[GGA-PBEsol] Cu3Au-type CdPt3, (001) plane strained biaxially by -0.8%: density of states within about 0.2 eV of the Fermi energy = 0.892 states/eV per atom, average v_F = 4.421 10⁵ m/s, strain energy = 1.257 meV per atom, avg. in-plane stress (+ = tension) = -1.674 GPa
[GGA-PBEsol] ZnCdMg2Se4 (space group P3m1): cell volume per atom = 25.7 Å^3/atom
[HSE06 hybrid DFT] WTiN2 (space group I41/amd): density of states within about 0.2 eV of the Fermi energy = 0.430 states/eV per atom
[GGA-PBEsol] Rb2LiIrI5Br (space group Cm): ω_max(Γ) of the simulation cell = 283.1 1/cm, enthalpy of mixing ΔH_mix from the P-3m1 end members Rb2LiIrBr6 and Rb2LiIrI6 = 1.511 meV per atom
[DFT-LDA] Ba5SSe4 (space group Immm), +2.4% uniaxial deformation along [010], cell otherwise fixed: calculated direct gap E_g,dir = 2.232 eV
[rMS-RPBEl] Ga3NiMg2 (space group Pmm2): density of states within about 0.2 eV of the Fermi energy = 0.338 states/eV per atom
[GGA-PBEsol] ZnMg2N2 (space group I4/mmm), (100) plane strained biaxially by -1.2%: strain energy = 4.221 meV per atom, avg. in-plane stress (+ = tension) = -4.306 GPa
[GGA-PBEsol] CaLi2Na2P2 (space group R-3m), -0.8% [1-100] uniaxial strain (remark: doubtful): average high-frequency dielectric constant = 7.801, mean long-wavelength refractive index = 2.793
[BLYP] Hf2N (space group R-3m): density of states within about 0.2 eV of the Fermi energy = 0.799 states/eV per atom, average v_F = 3.500 10⁵ m/s
[GW (G0W0@PBEsol)] SiGe (space group P3m1), at 4.5 GPa: calculated energy band gap = 0.89 eV; vs experimental value: Si0.5Ge0.5 (alloy, amorphous): optical gap 1.43 eV (film, hydrogenated a-Si,Ge:H, about 50 at.% Ge, magnetron sputtered, Tauc plot)
[HSE06 hybrid DFT] Ni7Mn (space group Fm-3m), (001) plane strained biaxially by -2.25% (remark: doubtful: the cells may be in different spin or electronic states, so their differences needn't come from the stated change): lowest Γ-point phonon frequency excluding acoustic modes (imaginary reported as negative) = 132.3 1/cm
[r2SCAN+D3(BJ)] In5Ga2Sb7 (space group I-4m2): cell volume per atom = 32.8 Å^3/atom
[vdW-DF3-opt1] CaAg3Ge (space group P4mm): E_form = -0.21 eV atom⁻¹
[r2SCAN meta-GGA] Heusler Co2MnSi (space group Fm-3m), (110) biaxial strain, ε_∥ = +4.5%, ε_⊥ = 0: magnetization M = 1.25 μB/atom; vs experimental value: unstrained Co2MnSi (L2_1 full Heusler, Fm-3m): saturation moment per atom 1.248 μB (100 K, SQUID magnetometry)
[HISS] RhO2F6 (space group P-1): magnetization M = 0.11 μB/atom
[r2SCAN meta-GGA] MgMnC2O6 (space group R-3): magnetization M = 0.50 μB/atom
[HSEsol] InNi2Zn (space group P4/mmm): lowest Γ-point phonon frequency excluding acoustic modes (imaginary reported as negative) = 114.2 1/cm
[r2SCANh] SrBaSi (space group Pnma): calculated direct gap E_g,dir = 0.541 eV
[r2SCAN meta-GGA] Sn8S3Se4Te (space group R3m), fixed Ge8S3Se4Te cell: mean NN distance = 2.841 Å, d_avg (Sn site to first-shell neighbours) = 2.853 Å
[r2SCAN meta-GGA] K2PoI6 (space group I4/m): electron band mass = 0.59 mₑ
[N12-SX] Cs2MoOBr5 (space group I4mm): hole eff. mass (directional harmonic avg.) = 2.522 mₑ, maximum atom-resolved spin moment = 0.864 Bohr magnetons
[r2SCAN meta-GGA] FeLiCl6 (space group P-1): bulk modulus B_0 = 21 GPa
[PET-MAD-S 1.6 (machine-learned potential)] InGaAl2N3As (space group Pm) (remark: without LO-TO splitting): top zone-centre optical mode = 606 1/cm
[HSE06 hybrid DFT] GaAuTe2 (space group I-42d): cell volume per atom = 30.0 Å^3/atom